Simulation summary

crystal & symmetry & system & theory & result & measured \\
\hline
C54 TiSi2 & Fddd & -2% biaxial strain in the (001) plane & r2SCAN & mean atomic volume 13.5 Å3/atom & unstrained TiSi2 (Fddd): volume 14.14 Å³/atom (diffraction) \\
Ga2AlPAs2 & I-4m2 & - & PET-OMat-S (machine-learned potential) & minimum optical phonon frequency ω_min at the Γ point (imaginary modes negative) 78.76 1/cm; κl,avg (300 K) 33.69 W/(m K); phonon thermal conductivity perpendicular to the c-axis at 300 K 37.94 W/(m K); lattice thermal conductivity (κxx + κyy + κzz)/3 at 300 K with one isotope per element 34.37 W/(m K) & - \\
rock-salt HfC & - & at 8 GPa & PBEsol & mean atomic volume 11.9 Å3/atom & - \\
zinc-blende InP & - & ε_biax = -0.5% in the (001) plane & PET-MAD-S 1.6 (machine-learned potential) & mean atomic volume 25.6 Å3/atom & unstrained InP (F-43m): volume 25.41 Å³/atom (diffraction) \\
ScInN2 & R3m & - & PET-OMat-S (machine-learned potential) & B0 127 GPa & - \\
RuIr & P4/mmm & - & PBEsol & mean atomic volume 13.7 Å3/atom & - \\
CdAgSb & F-43m & - & revTPSS & mean atomic volume 23.6 Å3/atom & - \\
ZnGeN2 & R-3m & ε_biax = -1.2% in the (0001) plane & PBEsol & perpendicular strain ε⊥ along the (0001) normal 0.540 % & - \\